Calculated properties

Compound & Symmetry & Case & Theory & Remark & m$_{e}$* [m_0] & expt. \\
\hline
CdMg$_{2}$O$_{4}$Sn & #44 & - & mBJ & - & 0.75 & - \\
Ga$_{2}$N$_{7}$Sc$_{3}$Y$_{2}$ & #44 & at the lattice parameters of Y$_{2}$Sc$_{3}$In$_{2}$N$_{7}$ & DFT (PBE) & - & 0.34 & - \\
rocksalt AgCl & - & - & r2SCAN meta-GGA & - & 0.29 & electron mass 0.302 m_e \\
GeLi$_{4}$O$_{4}$ & #2 & - & DFT (PBE) & - & 0.59 & - \\
ordered Ge$_{0.2}$Si$_{0.8}$C & #156 & - & DFT (PBEsol) & - & 0.34 & - \\
InGaAl4P6 & C222 & -0.75% uniaxial strain along [010] & DFT (PBEsol) & doubtful & 0.35 & - \\
GeBiSbTe4 & - & sheet, +4% uniaxial strain in its plane, at right angles to a shortest lattice vector, other dimensions held & DFT (PBE) & - & 0.13 & - \\
F$_{6}$LaSc & #10 & - & DFT (PBE) & doubtful & 4.06 & - \\
GeO$_{8}$SiSn$_{2}$ & #65 & under an applied pressure of 4 GPa & r2SCAN meta-GGA & - & 0.26 & - \\
rutile O$_{2}$Ti & - & - & GFN1-xTB (tight binding) & - & 1.15 & O2Ti (anatase, I41/amd): electron mass 1 m_e (approximate) \\
C$_{2}$SiTi & #156 & P3m1-type order, 38% pairs of dissimilar atoms & revPBE & - & 1.06 & - \\
S$_{5}$SeSn$_{2}$Ti & #156 & at the lattice parameters of HfSn$_{2}$S$_{5}$Se & PBE+D3(BJ) & doubtful: the gap is so narrow that the bands may be inverted & 0.46 & - \\
Ba$_{2}$O$_{6}$ScTa & #123 & - & DFT (PBE) & doubtful & 0.45 & - \\
Mg$_{6}$O$_{7}$Zn & #166 & - & DFT (PBE) & - & 0.42 & - \\
In$_{3}$N$_{7}$Sc$_{4}$ & #12 & +1% axial strain in the [010] direction & DFT (PBE) & - & 0.90 & - \\
CsCl-type BrCs & #221 & - & PBEsol+D3 & - & 0.30 & - \\